Simulation summary

With DFT (r2SCAN), we obtain for SrPd2Sn2 [P4/nmm] an atomic volume of 23.3 A^3/atom. Calculations on the Ba-Ni-Cu-Ga compound BaNiCuGa [#160] with DFT (r2SCAN) yield an atomic volume of 21.6 A^3/atom. Calculations on the lithium gallium arsenide Li3GaAs2 [#72] with DFT (r2SCAN) yield an atomic volume of 18.0 A^3/atom. With DFT (r2SCAN), we obtain for the potassium scandium neptunium sulfide K3Sc2NpS6 [#12] an atomic volume of 24.6 A^3/atom. Calculations on Sm2Co7B3 [P6/mmm] with DFT (r2SCAN) yield an atomic volume of 11.8 A^3/atom. When it is measured, the volume is 12.03 Å³/atom (diffraction). With DFT (r2SCAN), we obtain for La4PdPt [P4/mcc] an atomic volume of 29.4 A^3/atom. With DFT (r2SCAN), we obtain for the sodium lithium indium phosphide Na2LiInP2 [#72] an atomic volume of 21.2 A^3/atom. With DFT (r2SCAN), we obtain for Ca4Mg3Zn2 [C2/m] an atomic volume of 28.6 A^3/atom.